First-principles data

At the r²SCAN level, Rb2AuCl (#63) (remark: without LO-TO splitting) shows a maximum zone-center phonon frequency (no LO-TO splitting) of 150 cm⁻¹.
According to HSE06, WC-type MoP ((11-20)-plane biaxial strain: +3%, cell clamped out of plane) has a theoretical band gap E_g of 0.00 eV. When unstrained MoP (P-6m2) is measured, the band gap is 0 eV (a metal, no gap).
According to HSE06, RbCrF6 (#148) ((0001) in-plane biaxial strain of -3.6%) has a theoretical band gap E_g of 2.88 eV.
At the LAK level, MgZrIrIn (#216) ((001) in-plane biaxial strain of -1.5%) shows an average volume per atom of 18.4 Å^3/atom.
At the PBEsol level, ZrSe2 (I-42d) shows a min. optical phonon freq. at Γ (imag. as negative) of 47.57 cm⁻¹.
At the LC-ωPBE level, Cd3WN4 (#121) shows a theoretical band gap E_g of 7.16 eV.
At the r²SCAN level, In3Al2Sb2As3 (#160) shows a min. optical phonon freq. at Γ (imag. as negative) of 30.66 cm⁻¹.
At the HSE06 level, SrCaMgS3 (C2/c) (remark: without LO-TO splitting) shows a maximum zone-center phonon frequency (no LO-TO splitting) of 297 cm⁻¹.